CdSrCs2Cl6 [Fm-3m], (110) plane strained biaxially by -0.8% by PBEsol+D3 → atomic volume 30.7 Å^3/atom
BaGa3Cd [I4mm] by hybrid DFT (HSE06) → atomic volume 24.3 Å^3/atom
ordered In0.25Ga0.75Te0.5S0.5 [P3m1] by r2SCAN+D3(BJ) → atomic volume 26.9 Å^3/atom
VTa5 [P4/mmm], uniaxial [110] strain of -1.5% by hybrid DFT (HSE06) → atomic volume 17.3 Å^3/atom
hexagonal iron germanide [P6/mmm], (10-10) plane strained biaxially by -1.5% by MACE-MPA-0 (machine-learned potential) → atomic volume 13.9 Å^3/atom; vs expt.: unstrained FeGe (P213): volume 12.89 Å³/atom (diffraction)
ordered BeZn0.5Cd0.5Se2 [I-4] by PET-OMAD-S (machine-learned potential) → atomic volume 20.6 Å^3/atom
TaHf3O [Pm-3m] by OFR2 → atomic volume 17.0 Å^3/atom
ordered Ba0.25Sr0.75HgIn [Pm] by DFT (PBEsol) → atomic volume 28.5 Å^3/atom
iodine monochloride [Cm] by PET-OMat-S+D3(BJ) (machine-learned potential) → atomic volume 36.7 Å^3/atom; vs expt.: ICl (P21/c): volume 35.72 Å³/atom (diffraction)
Nb2Ta2CN [P3m1], (11-20) plane strained biaxially by -2% by r2SCAN+SOC → atomic volume 13.4 Å^3/atom
LuNi4Ga [F-43m] by PET-OMat-S (machine-learned potential) → atomic volume 13.4 Å^3/atom
AtCl3 [Cmc2_1] by PET-MAD-S 1.6+D3(BJ) (machine-learned potential) (remark: doubtful: it relaxed to a cell whose proportions differ from the given one's by over 8%) → atomic volume 30.6 Å^3/atom
ordered Mg0.5Zn0.5O [P3m1] by DFT (r2SCAN) → atomic volume 11.8 Å^3/atom
Ge3SSe5 [P3m1] by r2SCAN+rVV10 → atomic volume 22.4 Å^3/atom
body-centered cubic niobium, uniaxial [001] strain of -0.75% by DFT (r2SCAN) → atomic volume 18.0 Å^3/atom; vs expt.: unstrained Nb (Im-3m): volume 17.98 Å³/atom (diffraction)
BiSnBa2 [P4/mmm] by PET-OMat-S (machine-learned potential) → atomic volume 38.6 Å^3/atom
ordered LiCdP0.5Sb0.5 [R3m] by AM05 → atomic volume 21.5 Å^3/atom
A15 GaNb3 by DFT (r2SCAN) → atomic volume 17.2 Å^3/atom; vs expt.: volume 17.21 Å³/atom (diffraction)
L10 PtCo, uniaxial [110] strain of +1.2% by MACE-MPA-0 (machine-learned potential) → atomic volume 13.6 Å^3/atom; vs expt.: unstrained PtCo (P4/mmm): volume 13.34 Å³/atom (diffraction)
Ti4AuAsC2 [P-6m2] by DFT (LDA) → atomic volume 12.9 Å^3/atom
RhPtScMg [F-43m] by hybrid DFT (HSE06) → atomic volume 15.9 Å^3/atom
La4Ba3O9 [R32] by MACE-MPA-0 (machine-learned potential) → atomic volume 20.1 Å^3/atom
SrBaCu2As2 [P-3m1] by PET-OMat-S (machine-learned potential) → atomic volume 24.2 Å^3/atom
D022 Pt3V [I4/mmm], (100) plane strained biaxially by +1% by DFT (PBEsol) → atomic volume 14.5 Å^3/atom; vs expt.: unstrained Pt3V (I4/mmm): volume 14.58 Å³/atom (diffraction)